First-principles data

LaOs₂Ge₂ (I4/mmm, tetragonal) by DFT (PBEsol) -> mean density of states in a window of roughly ±0.2 eV centred on EF 0.542 states/eV per atom, polycrystalline shear modulus in the Voigt-Reuss-Hill approximation 68.05 GPa, Young's modulus (Voigt–Reuss–Hill average) 176.8 GPa, elastic constant C11 235.8 GPa, elastic constant C12 98.06 GPa, elastic constant C13 110.6 GPa
Br (Cmce, orthorhombic) by sX-LDA -> computed energy gap 1.93 eV
Cs₄Pb₄I₃Cl₉ (Pm, monoclinic), +2% (100) biaxial strain by M05-2X -> computed energy gap 5.87 eV
AsS2 (P-3m1) by rev-vdW-DF2 -> cell volume per atom 20.2 A^3/atom
Zr₂Ti₂Fe₂As₃ (Ima2, orthorhombic) by HSE06 hybrid DFT (remark: doubtful: it includes the strain energy of another functional's geometry) -> ΔE vs. Amm2 order 37.73 meV/atom
KTaO₂ (R3m, rhombohedral) by r2SCAN meta-GGA -> CBM effective mass 0.75 m0
LaNiSn2 (Cmcm), +0.8% biaxial strain in the (001) plane by PET-OMat-S (machine-learned potential) -> cell volume per atom 24.0 A^3/atom
AuSb₃O₆ (P2/m, monoclinic) by DFT (PBEsol) -> cell volume per atom 14.8 A^3/atom
AuCu₅Sn₆ (P3̄m1, trigonal) by DFT (PBEsol) -> cell volume per atom 19.0 A^3/atom
BaMgAu (P4/nmm) by r2SCAN+rVV10 -> computed energy gap 0.00 eV
Lu₅CSe₄ (I4/m, tetragonal) by BLYP -> cell volume per atom 22.4 A^3/atom
AgInTe2 (Pmc21) by DFT (PBEsol) -> cell volume per atom 33.0 A^3/atom [expt.: AgInTe2 (I-42d): volume = 33.02 Å³/atom (diffraction)]
NbSnPtTe₆ (R3, rhombohedral), +2% equibiaxial strain in (0001), other strain components zero by HISS -> mean density of states in a window of roughly ±0.2 eV centred on EF 0.344 states/eV per atom
WSn₂O₆ (P4₂/mnm, tetragonal) by DFT-LDA -> mean density of states in a window of roughly ±0.4 eV centred on EF 0.291 states/eV per atom
Cd₄Co (Ibam, orthorhombic) by r2SCAN meta-GGA (remark: doubtful) -> cell volume per atom 19.9 A^3/atom
La2FeRhGe4 (Amm2) by TM (remark: doubtful: the average over energy may be far from the value at the Fermi level itself, and can even change the other way) -> mean density of states in a window of roughly ±0.2 eV centred on EF 0.444 states/eV per atom
CaK₂I₄ (C2/m, monoclinic), with the lattice vectors of CaTl₂I₄ by WC -> hole eff. mass (directional harmonic avg.) 1.239 m0
Ti3Ni4 (I4/mmm) by PET-OMat-S (machine-learned potential) -> cell volume per atom 13.1 A^3/atom [expt.: Ti3Ni4 (R-3): volume = 13.03 Å³/atom (293 K, diffraction)]
Cd2Hg2ZnSe5 (I-4m2), -1% uniaxial strain along [001] by r2SCAN meta-GGA -> E(ε) − E(0) 0.256 meV/atom, uniaxial stress (+ tensile, − compressive) -0.264 GPa
V2IrNi2Si4 (P3m1), -2% uniaxial strain along [0001] by r2SCAN meta-GGA -> net magnetic moment μ 0.21 μB/atom
chalcostibite CuSbS₂, external pressure of 4.5 GPa by DFT (PBEsol) -> computed min. direct gap 1.098 eV [expt.: CuSbS2 (orthorhombic chalcostibite, Pnma) at ambient pressure: smallest direct gap = 1.41 eV (powder, UV-VIS-NIR diffuse reflectance)]
Sr2SI2 (P-3m1) by rev-vdW-DF2 -> extinction coefficient at 193 nm 1.412
IrCo₃ (Pm3̄m, cubic) by DFT (PBEsol) (remark: doubtful) -> mean density of states in a window of roughly ±0.2 eV centred on EF 1.384 states/eV per atom, spin polarisation near the Fermi level -32.59 %
Pd₂AuTe₆ (P3̄1m, trigonal), P3̄1m ordering, 67% unlike pairs by WC -> mean density of states in a window of roughly ±0.4 eV centred on EF 0.515 states/eV per atom